Simulation summary

(100) CaInMg surface (space group P4/nmm), 17.8 Å thick layer by DFT (r2SCAN) => calculated band gap 0.00 eV
HgZn4S3Se2 (space group Imm2), (100) surface, 7.9 Å film by HISS+SOC (remark: doubtful: it includes the strain energy of another functional's geometry) => surface energy γ 0.40 J/m²
AgCuIn2Se4 (space group I-42m), (100) surface, 11.8 Å film by DFT (r2SCAN) => calculated E$_{g}$ (direct) 0.547 eV [experiment: AgCuIn2Se4 (alloy, I-42d): band gap 1.09 eV (film, 300 K, optical transmission)]
Ti6In2O (space group P-3m1), (10-10) surface, 5.1 Å film by DFT (PBEsol) => electronic density of states near the Fermi level (within about 0.2 eV) 1.602 states/eV per atom
FNSr$_{2}$, (001) slab, roughly 13 Å in thickness, outermost F sites occupied by Cl by DFT (r2SCAN) => E$_{vac}$ − E$_{CBM}$ 1.78 eV
Pb2SnS2Te (space group P-3m1), (10-10) surface, 3.7 Å film by PET-OMat-S (machine-learned potential) (remark: doubtful: the cell's symmetry or starting geometry may have kept it from a lower structure) => surface energy γ 0.36 J/m²
O$_{2}$Se$_{3}$Y$_{4}$ (space group C2/m), point defect S$_{\mathrm{Se}}$ (6-fold site), 1 out of 9 by hybrid DFT (HSE06) => electronic density of states near the Fermi level (within about 0.4 eV) 0.262 states/eV per atom
(010) N$_{6}$TiY$_{5}$ surface (space group C2/m), 5.0 Å thick layer by HISS+SOC (remark: doubtful: it includes the strain energy of another functional's geometry) => surface energy γ 2.51 J/m²